Ba2SrSn3O9 (P4/mmm) | PET-MAD-S 1.6+D3(BJ) (machine-learned potential) | volume per atom: 13.7 Å^3/atom
Mg<sub>2</sub>SnCdO<sub>4</sub> (#123) | MACE-MPA-0 (machine-learned potential) | volume per atom: 12.9 Å^3/atom
CuPt-ordered InGaSb2 (R3m) | PET-OMAD-S+D3(BJ) (machine-learned potential) | volume per atom: 30.4 Å^3/atom
RbScO<sub>2</sub> (#194), biaxial ε<sub>∥</sub> = -4.5%, (0001) plane | DFT-PBE | volume per atom: 13.9 Å^3/atom; vs experimental value: unstrained RbScO2 (P63/mmc): volume 14.63 Å³/atom (diffraction)
Ga<sub>3</sub>Se<sub>2</sub>S (#8) | PBE+D3(BJ) | volume per atom: 23.4 Å^3/atom
Fe7Co (Im-3m) | MEAM (force field) | volume per atom: 11.7 Å^3/atom
CoNiAl<sub>2</sub> (#4), under an applied pressure of 9 GPa | MEAM (force field) | volume per atom: 11.8 Å^3/atom
bct tin (#139) | DFT (LDA) | volume per atom: 25.7 Å^3/atom; vs experimental value: volume 29.51 Å³/atom (diffraction)
Ag2AuSn (P3m1), +1.5% biaxial strain in the (0001) plane | vdW-DF-cx | volume per atom: 19.5 Å^3/atom
GaAl4P3As2 (Imm2), +2% biaxial strain in the (001) plane | CHGNet 0.3.0 (machine-learned potential) | volume per atom: 22.0 Å^3/atom
Mn<sub>2</sub>SbBr (#156) | optB88-vdW | volume per atom: 24.4 Å^3/atom
CdZn<sub>5</sub>O<sub>6</sub> (#8) | MACE-MPA-0 (machine-learned potential) | volume per atom: 13.1 Å^3/atom
beta-silicon nitride, biaxial ε<sub>∥</sub> = +0.5%, (0001) plane | DFT-PBEsol | volume per atom: 10.6 Å^3/atom; vs experimental value: unstrained Si3N4 (P63/m): volume 10.39 Å³/atom (150 K, diffraction)
AgAsO<sub>2</sub> (#5), under uniaxial strain of +0.5% in the [001] direction | DFT-PBEsol | volume per atom: 16.2 Å^3/atom
WNbCN (#123) | PET-MAD-S 1.6 (machine-learned potential) | volume per atom: 10.7 Å^3/atom
wurtzite AlP (P63mc) | GFN1-xTB (tight binding) | volume per atom: 21.5 Å^3/atom